Computed values

| Crystal | Space group | System | Theory | Remark | Result | observed |
|---|---|---|---|---|---|---|
| cubic YOF | F$\bar{4}$3m, #216 | - | WC | doubtful: it includes the strain energy of another functional's geometry | energy of formation -3.9 eV per atom | YOF (R-3m): formation enthalpy = -1235 kJ/mol (powder, 298 K, oxide melt drop solution calorimetry) |
| YNaOS | Pmm2, #25 | - | SevenNet-0+D3(BJ) (machine-learned potential) | - | volume 23 Å³ per atom | - |
| Cu2O | Pn-3m | +3% uniaxial strain along [111] | HSEsol | - | calculated band gap 2.0 eV | unstrained Cu2O (cuprite, Pn-3m): band gap = 2.2 eV |
| Sn$_6$SSe$_3$Te$_2$ | P3m1, #156 | - | MACE-MPA-0 (machine-learned potential) | without LO-TO splitting | top optical phonon 196 cm⁻¹ | - |